Calculated properties

crystal & symmetry & system & theory & result & lab value \\
\hline
titania & P6₃/mmc, #194 & - & PBEsol & ρ 1.839 g/cm3; average nearest-neighbor distance ⟨dNN⟩ 1.802 angstrom; lattice constant a 5.890 angstrom; unit cell dimension c 9.603 angstrom; ⟨d⟩ from the Ti site to its 4 NNs 1.802 angstrom & TiO2 (phase not stated): density 4.2 g/cm³ (300 K) \\
rock-salt germanium monosulfide & Fm3̄m, #225 & - & PBE & ρ 4.343 g/cm3; average nearest-neighbor distance ⟨dNN⟩ 2.715 angstrom; lattice constant a 5.430 angstrom; ⟨d⟩ from the S site to its 6 NNs 2.715 angstrom & GeS (amorphous): density 3.31 g/cm³ \\
TaNbCr4 & F-43m & +2% biaxial strain in the (001) plane & PBEsol & ρ 9.783 g/cm3; average nearest-neighbor distance ⟨dNN⟩ 2.544 angstrom; shortest Nb–neighbor distance in the first coordination shell 2.795 angstrom; first-shell Nb bond distance (max.) 2.985 angstrom; strain perpendicular to the (001) plane -2.566 % & - \\
Ga₄AlAs₅ & I4̄, #82 & - & r2SCAN & ρ 4.960 g/cm3; average nearest-neighbor distance ⟨dNN⟩ 2.454 angstrom; lattice constant a 8.965 angstrom; unit cell dimension c 5.669 angstrom; ⟨d⟩ from the Al site to its 4 NNs 2.454 angstrom & - \\
YGe₂SbSe₅ & P3m1, #156 & - & rev-vdW-DF2 & ρ 5.491 g/cm3; average nearest-neighbor distance ⟨dNN⟩ 2.792 angstrom; lattice constant a 4.038 angstrom; unit cell dimension c 16.07 angstrom; ⟨d⟩ from the Y site to its 6 NNs 2.860 angstrom & - \\
Ti₃HfSi₄ & Pmn2₁, #31 & ordered Pmn21 structure with 40% unlike-atom pairs & r2SCAN & ρ 5.880 g/cm3; average nearest-neighbor distance ⟨dNN⟩ 2.497 angstrom; lattice constant a 3.667 angstrom; lattice parameter b 13.22 angstrom; unit cell dimension c 5.059 angstrom & - \\
Sn2CS2 & I4/mmm & - & r2SCAN+D3(BJ) & ρ 5.792 g/cm3; average nearest-neighbor distance ⟨dNN⟩ 2.392 angstrom; lattice constant a 4.775 angstrom; unit cell dimension c 7.885 angstrom; ⟨d⟩ from the Sn site to its 2 NNs 2.388 angstrom & - \\
HgCsBr₃ & P6₃/mmc, #194 & - & PBEsol & ρ 5.513 g/cm3; average nearest-neighbor distance ⟨dNN⟩ 3.015 angstrom; lattice constant a 7.635 angstrom; unit cell dimension c 6.841 angstrom; closest interatomic contact involving mercury 2.814 angstrom & - \\
aluminum thiophosphate & P222, #16 & - & PBE+D3(BJ) & ρ 2.113 g/cm3; average nearest-neighbor distance ⟨dNN⟩ 2.098 angstrom; lattice constant a 5.637 angstrom; lattice parameter b 5.640 angstrom; unit cell dimension c 9.205 angstrom; closest interatomic contact involving aluminum 2.249 angstrom & a = 5.61, b = 5.67, c = 9.05 Å (diffraction, on the paper's own axes) \\
Ni2AgSn2 & P3m1 & - & PBEsol & ρ 9.256 g/cm3; average nearest-neighbor distance ⟨dNN⟩ 2.574 angstrom; lattice constant a 4.247 angstrom; unit cell dimension c 5.312 angstrom; ⟨d⟩ from the Ni site to its 11 NNs 2.699 angstrom & - \\
B2 AlPd & Pm3̄m, #221 & +0.5% (110) biaxial strain & PBE & ρ 7.567 g/cm3; average nearest-neighbor distance ⟨dNN⟩ 2.661 angstrom; shortest Al–neighbor distance in the first coordination shell 2.661 angstrom; first-shell Al bond distance (max.) 2.678 angstrom; strain perpendicular to the (110) plane -0.458 % & unstrained AlPd (cubic, Pm-3m): density 7.812 g/cm³ (phase stable above 1128 K, X-ray) \\
GaSbTe₃ & Immm, #71 & - & PBE & ρ 6.331 g/cm3; average nearest-neighbor distance ⟨dNN⟩ 3.029 angstrom; lattice constant a 4.336 angstrom; lattice parameter b 6.154 angstrom; unit cell dimension c 22.58 angstrom; ⟨d⟩ from the Ga site to its 6 NNs 3.060 angstrom & - \\
AlNb₃CN₃ & Pmm2, #25 & - & r2SCAN & ρ 7.190 g/cm3; average nearest-neighbor distance ⟨dNN⟩ 2.122 angstrom; lattice constant a 3.046 angstrom; lattice parameter b 4.358 angstrom; unit cell dimension c 6.259 angstrom; ⟨d⟩ from the Al site to its 6 NNs 2.101 angstrom & - \\
In₂NSb & P4̄m2, #115 & - & r2SCAN & ρ 6.319 g/cm3; average nearest-neighbor distance ⟨dNN⟩ 2.392 angstrom; lattice constant a 3.969 angstrom; unit cell dimension c 6.096 angstrom; ⟨d⟩ from the N site to its 4 NNs 2.256 angstrom & - \\
Ga₃Pb₅ & Pmmm, #47 & - & PBEsol & ρ 9.975 g/cm3; average nearest-neighbor distance ⟨dNN⟩ 3.237 angstrom; lattice constant a 3.401 angstrom; unit cell dimension c 14.21 angstrom; ⟨d⟩ from the Pb site to its 12 NNs 3.361 angstrom & - \\
ZrTiSe4 & P-4m2 & - & PBEsol & ρ 5.739 g/cm3; average nearest-neighbor distance ⟨dNN⟩ 2.613 angstrom; lattice constant a 4.499 angstrom; unit cell dimension c 6.505 angstrom; ⟨d⟩ from the Se site to its 2 NNs 2.613 angstrom & - \\